Calculated properties

| compound | symmetry | system | experiment | functional | remark | result |
|---|---|---|---|---|---|---|
| Ru3NbO8 | Cmmm, No. 65 | (100)-plane biaxial strain: +1% | - | SevenNet-l3i5 (machine-learned potential) | - | volume per atom 11.3 A^3/atom |
| Ti2SnPb3O9 | Pm, No. 6 | - | - | PBEsol | - | average distance from the Sn site to its 6 nearest neighbors 2.059 Å |
| In2Sr4PN | Amm2, No. 38 | - | - | PBE | - | formation enthalpy -0.57 eV per atom |
| Au2Sc | Fd-3m, No. 227 | - | - | LDA | without LO-TO splitting | highest optical phonon frequency at Γ 268 1/cm |
| ZrVS4 | - | freestanding sheet | - | PBEsol | - | formation enthalpy -1.15 eV per atom |
| HFeO2 | P-1, No. 2 | P = 6 GPa | HFeO2 (α (goethite), Pnma) at ambient pressure: ordered moment = 4 μB (for Fe) | LDA | - | hole effective mass (harmonic mean over directions) 1.366 mₑ; largest single-site spin moment (m_max) 3.784 Bohr magnetons |
| calcite-type VBO3 | R-3c | +1% biaxial strain in the (0001) plane, other dimensions held | unstrained VBO3 (R-3c): saturation moment per atom = 0.362 μB (single crystal, static magnetisation) | revPBE | - | net magnetization 0.40 μB/atom |
| ScH2Cl | P6/mmm, No. 191 | - | - | PBEsol | - | formation enthalpy -1.18 eV per atom |
| GaB3P4 | P-43m | - | - | PET-OMat-S (machine-learned potential) | without LO-TO splitting | highest optical phonon frequency at Γ 697 1/cm |
| Zr5Hf2N7 | C2/m, No. 12 | ordering with C2/m symmetry, 38% of pairs unlike | - | PBEsol | - | volume per atom 11.7 A^3/atom |
| W2MnSi | Fm-3m, No. 225 | - | - | PBEsol | not the ground state | largest single-site spin moment (m_max) 1.767 Bohr magnetons |
| ordered PbSe0.5Te0.5 | P4/mmm, No. 123 | P = 1.5 GPa | - | LDA | - | Hill-averaged shear modulus G_H 33.45 GPa; Hill-averaged Young's modulus 84.51 GPa; elastic tensor component C11 103.3 GPa; elastic tensor component C12 66.71 GPa; elastic tensor component C13 8.36 GPa; elastic tensor component C33 161.5 GPa |
| ordered GaP0.5Sb0.5 | P-4m2, No. 115 | +2.4% biaxial strain parallel to (001), zero out-of-plane strain | - | PBE | - | mean nearest-neighbour distance 2.538 Å; minimum first-shell distance around Sb 2.668 Å; largest Sb–ligand distance in the first coordination shell 2.668 Å |
| MoW2S3Se3 | Cm, No. 8 | (001)-plane biaxial strain: +1.6% | - | PBE+D3(BJ) | - | largest Se–ligand distance in the first coordination shell 2.537 Å; out-of-plane strain ε_⊥ for the (001) orientation -0.431 % |
| PaN | P63/mmc, No. 194 | - | - | MACE-MPA-0 (machine-learned potential) | - | formation enthalpy -1.24 eV per atom |
| CaB3C3 | R3m, No. 160 | - | - | PBEsol | - | formation enthalpy 0.04 eV per atom |
| Rb2CdHfSe4 | P-6m2 | - | - | optB88-vdW | doubtful: it includes the strain energy of another functional's geometry | formation enthalpy -0.84 eV per atom |
| RuCo2Si | Fm-3m, No. 225 | - | - | PBE | doubtful | minimum optical phonon frequency ω_min at the Γ point (imaginary modes negative) 219.8 1/cm |
| Mo2WTaN2 | P21/m, No. 11 | [100] axis strained uniaxially by +3% | - | r2SCAN | - | near-Fermi-level density of states (DOS, window half-width ≈ 0.4 eV) 0.314 states/eV per atom |
| MoWS2Se2 | Cm, No. 8 | (100)-plane biaxial strain: +0.75% | - | r²SCAN+D3(BJ) | - | hole effective mass (harmonic mean over directions) 0.740 mₑ; strain energy 1.641 meV atom⁻¹; average in-plane stress (tensile positive) 1.916 GPa |
| ordered In0.25Ga0.75P | R3m, No. 160 | [1-100] axis strained uniaxially by -2.4% | - | GFN1-xTB (tight binding) | - | strain energy 4.069 meV atom⁻¹; uniaxial stress (tension positive) -2.341 GPa |
| Sn8PdRu | I-4c2, No. 120 | - | - | rev-vdW-DF2 | - | formation enthalpy -0.19 eV per atom |
| L12 FePt3 | Pm-3m, No. 221 | - | ordered moment = 3.3 μB (Cu3Au type, for Fe, atomically ordered, neutron diffraction) | PBEsol | not the ground state | near-Fermi-level density of states (DOS, window half-width ≈ 0.2 eV) 1.115 states/eV per atom; average Fermi velocity 3.106 10⁵ m/s; electron spin polarization in an energy window around E_F -35.88 %; largest single-site spin moment (m_max) 3.213 Bohr magnetons |
| Co2Sr | Fd-3m, No. 227 | keeping the SrRh2 lattice | - | r2SCAN | - | near-Fermi-level density of states (DOS, window half-width ≈ 0.2 eV) 0.984 states/eV per atom; electron spin polarization in an energy window around E_F -75.71 %; largest single-site spin moment (m_max) 1.818 Bohr magnetons |
| Mn3TaB4O12 | R32, No. 155 | - | - | PBE+U | - | length of lattice vector a 9.553 Å; c 7.970 Å |
| WNbO4 | P21/c, No. 14 | P = 4 GPa | - | vdW-DF-cx | - | near-Fermi-level density of states (DOS, window half-width ≈ 0.4 eV) 0.911 states/eV per atom |
| ordered Ge0.375Si0.625 | P3m1, No. 156 | - | - | PBE+rVV10L | - | volume per atom 21.5 A^3/atom |
| Al7As6Sb | I-4m2 | - | - | r2SCAN | - | effective mass of electrons 0.35 mₑ |
| Pt5NiGe2Si | Pm | - | - | PBE | - | calculated energy band gap 0.00 eV |
| MoWS3Te | P21/m, No. 11 | - | - | r²SCAN+rVV10 | - | minimum optical phonon frequency ω_min at the Γ point (imaginary modes negative) 21.96 1/cm |
| CoPtGeSi | Pmn21, No. 31 | - | - | PBE | - | volume per atom 14.3 A^3/atom |
| ReMoS4 | P-6m2, No. 187 | - | - | LDA | doubtful: it includes the strain energy of another functional's geometry | formation enthalpy -0.80 eV per atom |